crystal	symmetry	system	functional	remark	result	lab value
AlWMo	Imm2	-	PBE	-	distance from molybdenum to the furthest atom in its first coordination sphere 2.900 Å	-
NbTi2VO8	Cm	-	r²SCAN+rVV10	-	magnetic moment per atom 0.17 μ_B/atom	-
trigonal Mg3Zn2CdS3Se3	P31m, no. 157	[0001] axis strained uniaxially by -2.4%	PET-OMAD-S (machine-learned potential)	-	V/N 23.2 Å3/atom	-
NaAlSi2O6 jadeite	-	-	SCAN	doubtful: it includes the strain energy of another functional's geometry	formation energy from the elements -3.08 eV per atom	formation enthalpy -719.87 kcal/mol (jadeite, 298 K)
tetragonal Mn2PtPd5	P4/mmm, no. 123	-0.8% isotropic strain within the (110) plane	PBEsol	-	magnetic moment per atom 1.07 μ_B/atom	-
A15 Nb3Sb	-	[001] axis strained uniaxially by +1.6%	r²SCAN	doubtful	density of electronic states g(E) within roughly 0.2 eV on either side of the Fermi level 0.432 states/eV per atom	-
monoclinic CaCdI4	P2/m, no. 10	-	PBE+D3(BJ)	-	wavenumber of the lowest-lying optical phonon at the Brillouin zone centre (negative if imaginary) 41.55 cm^-1	-
Ga3P2As	P3m1	-	PBEsol	-	calculated electronic band gap 1.17 eV	-
HfZrN2	P-6m2	-2.25% uniaxial strain along [1-100], other dimensions held	PBEsol	doubtful	Fermi-surface average of vF 4.922 10⁵ m/s	-
hexagonal Zn4InScO7	P63/mmc, no. 194	-	PBE	-	formation energy from the elements -1.82 eV per atom	-
Bi4Sb2S9	-	ultrathin sheet	PBEsol	-	formation energy from the elements -0.32 eV per atom	-
cubic Zr3VN4	Pm-3m, no. 221	+1% isotropic strain within the (001) plane	SevenNet-l3i5 (machine-learned potential)	-	V/N 11.9 Å3/atom	-
cubic SrSn3	Pm-3m, no. 221	-	PBE	-	mass density 6.365 g/cm3; nearest-neighbor distance averaged over all atoms 3.446 Å; unit cell dimension a 4.874 Å; average distance from the Sn site to its 12 nearest neighbors 3.446 Å	-
tetragonal AuZn2InSe4	I-42m, no. 121	-	PET-OMAD-S (machine-learned potential)	-	wavenumber of the lowest-lying optical phonon at the Brillouin zone centre (negative if imaginary) 10.20 cm^-1	-
PtZrTiS6	-	ultrathin sheet	PBE	-	nearest-neighbor distance averaged over all atoms 2.445 Å; geometric thickness (center to center of the outermost atoms) 2.879 Å; unit cell dimension a 6.044 Å; average distance from the Pt site to its 6 nearest neighbors 2.429 Å	-
orthorhombic Ag3In	Cmmm, no. 65	-	LAK	doubtful: it includes the strain energy of another functional's geometry	ΔE relative to Cm 42.19 meV atom⁻¹	-
trigonal GeSi2C3	P3m1, no. 156	-	rev-vdW-DF2	-	density of electronic states g(E) within roughly 0.2 eV on either side of the Fermi level 0.238 states/eV per atom	-
Hf3Si3N8	R-3m	-	PBE	-	density of electronic states g(E) within roughly 0.4 eV on either side of the Fermi level 0.049 states/eV per atom	-
InScSTe2	-	ultrathin sheet, in-plane εxx = εyy = +1%	LDA	-	strain energy 1.768 meV atom⁻¹; avg. in-plane σ2D (tension > 0) 1.077 N/m	-
Sc2GeSiO7	Cm	at 12 GPa	MACE-MPA-0 (machine-learned potential)	-	V/N 11.4 Å3/atom	-
cubic HgAg3	Pm-3m, no. 221	-	LDA	without LO-TO splitting	highest phonon wavenumber at q = 0 (without LO–TO splitting) 162 cm^-1	-
orthorhombic Ga2AlAs3	Imm2, no. 44	-2% isotropic strain within the (001) plane	HSE06@PBE	-	calculated electronic band gap 1.83 eV	-
monoclinic HfO2	P21/c, no. 14	-	RPBE	-	calculated smallest valence-to-conduction band gap at the same k-point 4.193 eV	smallest direct gap 5.61 eV (monoclinic, powder, 300 K, diffuse reflectance)
monoclinic Sn4GeSi7	Pm, no. 6	-2% isotropic strain within the (001) plane	PBEsol	-	strain energy 10.43 meV atom⁻¹; average in-plane stress (tensile positive) -3.432 GPa	-